Calculated properties

## YAgTe2 in P-421m
PBEsol results
E_f: -0.91 eV/atom

## CaCu2Al in R-3m
SOGGA results
remark: doubtful: it includes the strain energy of another functional's geometry
E_f: -0.19 eV/atom

## BaSrGe4Sb4 in P2/m
SevenNet-0 (machine-learned potential) results
E_f: -0.30 eV/atom

## HfTa2Co4Ge2Si2 in Immm
r2SCAN+rVV10 results
remark: doubtful: it includes the strain energy of another functional's geometry
E_f: -0.55 eV/atom

## Fr4HfTe4 in I-42m
MS0 results
remark: doubtful: it includes the strain energy of another functional's geometry
E_f: -1.10 eV/atom

## Sc2GaAl2N5 in R-3m
optB88-vdW results
remark: doubtful: it includes the strain energy of another functional's geometry
E_f: -1.40 eV/atom

## Ga8P6AsSb in Amm2
SCAN+rVV10 results
remark: doubtful: it includes the strain energy of another functional's geometry
E_f: -0.36 eV/atom

## aluminum tetraoxycarbide in Cmc21
WC results
remark: doubtful: it includes the strain energy of another functional's geometry
E_f: -2.28 eV/atom
measured: formation enthalpy -2303 kJ/mol (powder, 298.15 K, vapour pressure measurements)

## ZrPd2Al5 in I4/mmm
PBEsol results
E_f: -0.73 eV/atom

## Ba6Ga5N in R-3c
r2SCAN results
E_f: -0.58 eV/atom

## Y2TiInN in P4/mmm
LDA results
remark: doubtful: it includes the strain energy of another functional's geometry
E_f: -1.10 eV/atom

## Cs4BiSbO5 in Cm
PBEsol results
E_f: -1.48 eV/atom

## YScNi2Zn in Imm2
LDA results
remark: doubtful: it includes the strain energy of another functional's geometry
E_f: -0.47 eV/atom

## Pd2AuCu2 in C2/m
r2SCAN+SOC results
remark: doubtful: it includes the strain energy of another functional's geometry
E_f: -0.12 eV/atom

## Ag5Sn in R32
AM05 results
remark: doubtful: it includes the strain energy of another functional's geometry
E_f: -0.03 eV/atom

## MnNi4Si6 in I-42m
r2SCAN results
E_f: -0.23 eV/atom